{"compound": "CrMnAs₂", "space_group": "Pmn2₁", "method": "HSEsol", "remark": "doubtful: it relaxed to a cell whose proportions differ from the given one's by over 8%", "mean atomic volume [Å3/atom]": 17.1}
{"compound": "La₄Os₄AlGa", "space_group": "C2", "method": "DFT (PBEsol)", "mean atomic volume [Å3/atom]": 21.8}
{"compound": "CO2", "space_group": "Pbcn", "system": "at 1.5 GPa", "experiment": "CO2 (Pa-3) at ambient pressure: volume = 14.82 Å³/atom (150 K, diffraction)", "method": "r2SCAN+rVV10", "mean atomic volume [Å3/atom]": 12.1}
{"compound": "LaNa₂BiS₄", "space_group": "P2/m", "method": "MACE-MPA-0 (machine-learned potential)", "mean atomic volume [Å3/atom]": 25.3}
{"compound": "C₁₁H₁₅CuCl₂N₂O₂", "space_group": "P1", "system": "at 1 GPa", "method": "rVV10", "remark": "doubtful: the cell isn't fully relaxed", "mean atomic volume [Å3/atom]": 9.2}
{"compound": "ScTiHf₂Pd₁₂", "space_group": "I4/mmm", "method": "SevenNet-0 (machine-learned potential)", "mean atomic volume [Å3/atom]": 15.9}
{"compound": "In₅AlP₆", "space_group": "Pm", "system": "+2.25% biaxial strain in the (010) plane", "method": "HSE06 hybrid DFT", "mean atomic volume [Å3/atom]": 25.5}
{"compound": "Ga₃InAlN₅", "space_group": "R3m", "method": "PET-OMat-S (machine-learned potential)", "mean atomic volume [Å3/atom]": 10.1}
{"compound": "HfTiNbGe", "space_group": "P4mm", "method": "DFT-LDA", "mean atomic volume [Å3/atom]": 16.7}
{"compound": "Cd₂HfTiO₆", "space_group": "R3", "system": "+1.5% uniaxial strain along [0001]", "method": "HSE06 hybrid DFT", "mean atomic volume [Å3/atom]": 12.6}
{"compound": "wurtzite CdSe", "experiment": "volume = 28.05 Å³/atom (diffraction)", "method": "bond-order (force field)", "mean atomic volume [Å3/atom]": 27.6}
{"compound": "KB₆", "space_group": "Pm3̄m", "method": "DFT (PBEsol)", "mean atomic volume [Å3/atom]": 10.6}
{"compound": "In₄Ga₂Se₅S", "space_group": "P3m1", "system": "+1.2% uniaxial strain along [1-100]", "method": "rev-vdW-DF2", "mean atomic volume [Å3/atom]": 27.8}
{"compound": "GdSc₂ZnN", "space_group": "P4/mmm", "method": "PBEsol+U+D3(BJ)", "mean atomic volume [Å3/atom]": 17.6}
{"compound": "K₂ZrTaO₆", "space_group": "Fm3̄m", "system": "+1.5% biaxial strain in the (001) plane", "method": "DFT (PBEsol)", "mean atomic volume [Å3/atom]": 13.9}
{"compound": "Ce₂Ir₃PdSi₄", "space_group": "P4̄m2", "system": "at 7.5 GPa", "method": "DFT (PBEsol)", "mean atomic volume [Å3/atom]": 16.2}
{"compound": "InAl₂P₂Sb", "space_group": "Cm", "method": "DFT (PBEsol)", "mean atomic volume [Å3/atom]": 24.6}
{"compound": "SrCuTeO₆", "space_group": "P3̄1c", "method": "r2SCAN meta-GGA", "mean atomic volume [Å3/atom]": 13.6}
{"compound": "alpha-cristobalite SiO2", "space_group": "P41212", "experiment": "volume = 14.27 Å³/atom (diffraction)", "method": "DFT-LDA", "mean atomic volume [Å3/atom]": 13.8}
{"compound": "ZrV₂N", "space_group": "Cmmm", "method": "MS-B86bl", "mean atomic volume [Å3/atom]": 13.4}
{"compound": "PtRh₄", "space_group": "I4/m", "method": "r2SCAN meta-GGA", "mean atomic volume [Å3/atom]": 14.0}
{"compound": "ordered NaSe₀.₅S₀.₅", "space_group": "P6₃mc", "system": "-1.6% biaxial strain in the (10-10) plane", "method": "PET-OMat-S (machine-learned potential)", "mean atomic volume [Å3/atom]": 23.8}
{"compound": "Si₂H₂Cl₄", "space_group": "P2₁/c", "method": "rVV10", "mean atomic volume [Å3/atom]": 22.3}
{"compound": "SrSc₂FeO₆", "space_group": "R3̄", "method": "DFT (PBEsol)", "mean atomic volume [Å3/atom]": 12.3}